Computed values

Crystal  Symmetry  System  Method  Result  expt.
Ag4InSn  C2/m  -  PBEsol  softest optical mode frequency at q = 0 (negative if unstable) 54.48 cm^-1  -
HgLi2S3SeSi  Cm  -  PBEsol+D3  formation energy -0.90 eV atom⁻¹  -
GaO4Ta  Cmmm  -  rSCAN  effective mass of electrons 0.66 m_e  -
Zr4PdZn  P4/mmm  -  PET-OMat-S (machine-learned potential)  elastic stiffness coefficient c44 59.79 GPa; polycrystalline Poisson's ratio ν (Hill average) 0.343; polycrystalline P-wave velocity 4.540 km s⁻¹; isotropic aggregate V_S 2.222 km s⁻¹; θ_D from elastic constants 271.9 K  -
spinel Ge3N4  -  uniaxial strain ∥ [001]: -1%  r²SCAN  atomic volume 9.9 Å³ per atom  -
CaCo2SbSi  Fmm2  -  r²SCAN  atomic volume 17.0 Å³ per atom  -
GeO4Pt  I41md  -  SevenNet-l3i5 (machine-learned potential)  formation energy -1.02 eV atom⁻¹  -
AlBa3Ga2La3Si3  C2  -  PBEsol  D(E) averaged from about 0.4 eV below to about 0.4 eV above E_F 0.747 states/eV per atom  -
GaBP2  P-4m2  +1% uniaxial strain along [001]  r²SCAN  softest optical mode frequency at q = 0 (negative if unstable) 182.2 cm^-1; lattice thermal conductivity at 300 K, averaged over x, y and z 78.52 W m-1 K-1; κ_L perpendicular to c at 300 K 85.93 W m-1 K-1; c-axis lattice thermal conductivity at 300 K 63.69 W m-1 K-1; isotropic average of the lattice thermal conductivity tensor at 300 K in the absence of isotopic disorder 85.35 W m-1 K-1  -
MgScNO  Pmma  -  r²SCAN  formation energy -2.46 eV atom⁻¹  -
PdPtSTe3  Cm  -  SCAN+rVV10  D(E) averaged from about 0.4 eV below to about 0.4 eV above E_F 0.421 states/eV per atom  -
AtBiS  P21/m  +4.5% strain along [100], no Poisson relaxation  HSE06+D3(BJ)  calculated band gap 1.89 eV  -
Cu6GaHf  P4/mmm  -  PBEsol  formation energy -0.02 eV atom⁻¹  -
MnZn3Zr2  R-3m  -  PBEsol  atomic volume 15.8 Å³ per atom  -
NbNi2  C2/m  -  PBEsol  atomic volume 12.6 Å³ per atom  -
BaPdTe  I41md  -  HISS  calculated band gap 1.29 eV  -
Lu2O7Si2  C2/m  pressure: 8 GPa  r²SCAN  calculated band gap 5.40 eV  Lu2O7Si2 (C2/m) at ambient pressure: optical gap = 7.15 eV (10 K, exciton peak in synchrotron VUV luminescence excitation)
CuGaSTe  I212121  -  HSE06  atomic volume 23.1 Å³ per atom  -
CaMnCr4Se8  F-43m  -  PBEsol  largest on-site spin moment 4.200 Bohr magnetons  -
AlHfZn4  P6/mmm  -  PET-OMAD-S (machine-learned potential)  elastic stiffness coefficient c44 5.65 GPa; polycrystalline Poisson's ratio ν (Hill average) 0.392  -
Co5SbTe2  I4/mmm  -  HSE06  calculated band gap 0.00 eV  -
S3Se2TeZr3  P3m1  -2.4% (0001) biaxial strain  LDA  D(E) averaged from about 0.2 eV below to about 0.2 eV above E_F 0.213 states/eV per atom; energy relative to the unstrained structure 12.93 meV per atom; mean biaxial stress (tension positive) -3.709 GPa  -
Cu3NaS4Ti  P-43m  -  r²SCAN  hole effective mass m_h* harmonically averaged over directions 0.821 m_e  -
Ge2Nb2O7  C2/m  -  optPBE-vdW  hole effective mass m_h* harmonically averaged over directions 1.055 m_e  -